PBEsol gives AgAl [Cmmm, no. 65] a volume of 17 Å³/atom. As measured, AgAl (R-3m) has a volume of 17.18 Å³/atom (diffraction).
LDA predicts that zirconium titanate (ZrTiO$_{4}$) [Cmmm, no. 65] (ε$_{biax}$ = -1.6% in the (100) plane) has a volume of 11 Å³/atom.
PBEsol predicts that Mg$_{3}$O$_{4}$Zn [R$\bar{3}$m, no. 166] (+0.5% strain applied along the [0001] axis) has a volume of 10 Å³/atom.
PET-OMat-S (machine-learned potential) gives BiGeScTe$_{4}$ [F222, no. 22] a volume of 32 Å³/atom.